Simulation summary

At the PBEsol level, LiBi4Ta3O14 (C2/c) shows a low-frequency dielectric constant of 73. In the lab, it shows a static permittivity of 65.1 (polycrystal, 97.6% dense, microwave TE01δ dielectric resonator).
According to PBEsol, GaB2P3 (Imm2) (remark: doubtful) has a low-frequency dielectric constant of 11.
At the PBEsol level, BeMg2SSe2 (No. 44) shows a low-frequency dielectric constant of 8.
According to r2SCAN, 21H-carborundum ((0001) biaxial strain, ε = +1.5%) has a low-frequency dielectric constant of 10. In experiments on unstrained SiC (phase not stated), the static permittivity is 9.6 (table mostly at 300 K).
At the PBEsol level, cubic Na3SbSe4 (I-43m) (at 4.5 GPa) (remark: doubtful) shows a low-frequency dielectric constant of 12.
According to PBEsol, Cs2YScSe4 (No. 164) has a low-frequency dielectric constant of 14.
According to PBEsol, BeCdZnSe3 (No. 44) has a low-frequency dielectric constant of 10.
At the PBEsol level, inverse perovskite LiSrH3 (Pm-3m) shows a low-frequency dielectric constant of 15.
At the r2SCAN+D3(BJ) level, Na6H4ClF (No. 12) shows a low-frequency dielectric constant of 8.
At the PBEsol level, CsZnCoH6 (No. 149) shows a low-frequency dielectric constant of 11.
According to PBEsol, Rb2CaMgSb2 (No. 115) (remark: doubtful) has a low-frequency dielectric constant of 12.
According to PBEsol, NaMgSb (No. 129) (under uniaxial strain of +2% in the [110] direction) (remark: doubtful) has a low-frequency dielectric constant of 18.
According to PBEsol, low quartz (silicon(IV) oxide) has a low-frequency dielectric constant of 5. As measured, SiO2 (P3221) has a static permittivity of 4.68 (quartz, single crystal).
At the r2SCAN level, MgZn2O3 (No. 156) (under uniaxial strain of +2.4% in the [11-20] direction) shows a low-frequency dielectric constant of 8.
At the PBEsol level, SnPtO4 (I41md) (remark: doubtful) shows a low-frequency dielectric constant of 13.
According to PBEsol, ZrTiNi2Si2 (No. 115) (remark: doubtful) has a low-frequency dielectric constant of 27.